{"compound": "CaRu2GeAs", "space_group": "I4mm, tetragonal", "system": "+1% (100) biaxial strain, out-of-plane dimension fixed", "method": "DFT-PBEsol", "theoretical electronic band gap [eV]": 0.00}
{"compound": "In3Ga2P2Sb3", "space_group": "C2, monoclinic", "system": "(010) biaxial strain, ε = -0.8%", "method": "DFT (LDA)", "theoretical electronic band gap [eV]": 0.00}
{"compound": "Hf2ScN", "space_group": "P63/mmc, hexagonal", "system": "under uniaxial strain of +2.4% in the [11-20] direction", "method": "DFT-HSE06", "theoretical electronic band gap [eV]": 0.00}
{"compound": "SrRu2O6", "space_group": "P-31m, trigonal", "system": "+1.6% (10-10) biaxial strain, out-of-plane dimension fixed", "method": "r2SCAN+rVV10", "theoretical electronic band gap [eV]": 0.00, "measured": "unstrained SrRu2O6 (P-31m): band gap = 0.4 eV (single crystal, 10 K, Ru L3 RIXS)"}